DFT results

Formula & Symmetry & Method & Result & observed \\
\hline
WNa3KO5 & C2/m, monoclinic & DFT (r2SCAN) & cell volume per atom 14.6 Å3/atom & volume = 15.13 Å³/atom (diffraction) \\
AlRbSiO4 & Pna21, orthorhombic & DFT (r2SCAN) & high-frequency dielectric constant 2.39; ε_ion 4.76; RI 1.54; optical anisotropy Δn 0.005; reflectivity below the band gap 0.046; optical polarizability 8.10 Å³ per formula unit & refractive index = 1.53 (at 589 nm, in the basal plane) \\